Formula, Space group, System, Theory, Remark, Result, expt.
AgAl9MoW, "P312, trigonal", -, DFT-HSE06, -, calculated energy gap 0.0 eV, -
CuZn2Zr3, "P4/mmm, tetragonal", -, DFT-HSE06, -, cell volume per atom 18 Å^3/atom, -
I4InNa2Tl, "P2/m, monoclinic", -, HSE06+BSE, -, refractive index at 589 nm including excitonic effects 2.503, -
GaB3As3Sb, Cm, -, DFT (LDA), -, density of states N(E) averaged over approximately EF ± 0.2 eV 0.104 states/eV per atom, -
AsAuKRb, "P2_1/m, monoclinic", -, DFT-r2SCAN, -, lowest optical-branch frequency at the BZ center (negative for an imaginary mode) 43.28 cm⁻¹, -
Ag2CuMo2, "I4mm, tetragonal", uniaxial [001] strain of +2.4%, DFT-HSE06, -, cell volume per atom 15 Å^3/atom, -
CdMgSSe2Zn, "C2, monoclinic", -, PET-OMAD-S (machine-learned potential), -, Hill shear modulus 18.06 GPa; Young's modulus (Voigt–Reuss–Hill average) 48.88 GPa; Γ-point frequency of the computational cell's topmost phonon branch 335.9 cm⁻¹; mixing energy relative to MgCdZnS3 and MgCdZnSe3 in the Imm2 structure 6.646 meV atom⁻¹; Poisson's ratio (Hill) 0.353; longitudinal sound velocity vl (polycrystalline) 4.218 km s⁻¹, -
InO8ScW2, "P-3m1, trigonal", under 6 GPa pressure, DFT-PBEsol, -, ε(0) 11, -
BaLa2Se3, "P-3m1, trigonal", -, DFT (LDA), -, density of states N(E) averaged over approximately EF ± 0.2 eV 0.454 states/eV per atom, -
Au4Br3FSe4, "P1, triclinic", -, DFT-PBEsol, doubtful, average high-frequency dielectric constant 9.080; directionally averaged long-wavelength refractive index 3.013, -
Cu2HgSe2Te2Zr, "Fmm2, orthorhombic", -1% isotropic strain within the (100) plane, Hartree-Fock, -, "ΔE vs. the undeformed cell 1.150 meV atom⁻¹; average in-plane normal stress (+ tensile, − compressive) -0.556 GPa", -
Ca2MgO3, "P-3m1, trigonal", -, rigid-ion Morse (force field), without LO-TO splitting, highest phonon wavenumber at q = 0 (without LO–TO splitting) 626 cm⁻¹, -
NbTa4W5, "P4/mmm, tetragonal", -, DFT-PBEsol, without LO-TO splitting, highest phonon wavenumber at q = 0 (without LO–TO splitting) 245 cm⁻¹, -
HfN3Zr2, "Immm, orthorhombic", -, HISS, -, calculated energy gap 0.0 eV, -
Ti2W, I4/mmm, -1.5% biaxial strain in the (001) plane, HISS, without LO-TO splitting, highest phonon wavenumber at q = 0 (without LO–TO splitting) 289 cm⁻¹, -
Mn2AlB2 MAB phase, Cmmm, +1% biaxial strain in the (001) plane, DFT-r2SCAN, -, length of lattice vector a 2.897 Å; unit-cell parameter b 11.15 Å; cell parameter along the c axis 2.802 Å; ρ 5.813 g/cm³; avg. NN distance rNN 2.008 Å; d_min(B–first shell) 1.754 Å, "Mn2AlB2 (orthorhombic Fe2AlB2-type MAB phase, Cmmm): a = 2.919, b = 11.06, c = 2.901 Å (ceramic, XRD Rietveld refinement, on the paper's own axes)"
AsIn5P2Sb2, "R3m, rhombohedral", -, DFT-PBEsol, -, lowest optical-branch frequency at the BZ center (negative for an imaginary mode) 26.36 cm⁻¹, -
Zr2CuH2, I4/mmm, on the lattice of Zr2PdH2, SevenNet-0 (machine-learned potential), -, lowest optical-branch frequency at the BZ center (negative for an imaginary mode) 86.89 cm⁻¹, -
AlCo2La2Si, "P4mm, tetragonal", -, N12, -, formation energy -0.6 eV per atom, -
Sn3Zn7, "C2/m, monoclinic", -, PET-OMat-S (machine-learned potential), without LO-TO splitting, highest phonon wavenumber at q = 0 (without LO–TO splitting) 193 cm⁻¹, -
GaMg3O, "Pm-3m, cubic", -, WC, -, lowest optical-branch frequency at the BZ center (negative for an imaginary mode) 158.0 cm⁻¹, -
BeCdS4Zn2, "P-42m, tetragonal", -, DFT-r2SCAN, -, formation energy -1.0 eV per atom, -
LuNbO8Si2, "I-4, tetragonal", using the ScSi2NbO8 cell parameters, DFT-HSE06, -, calculated lowest direct bandgap 4.451 eV, -
CdSe4TeZn4, "Cm, monoclinic", -, DFT-HSE06, -, calculated energy gap 1.8 eV, -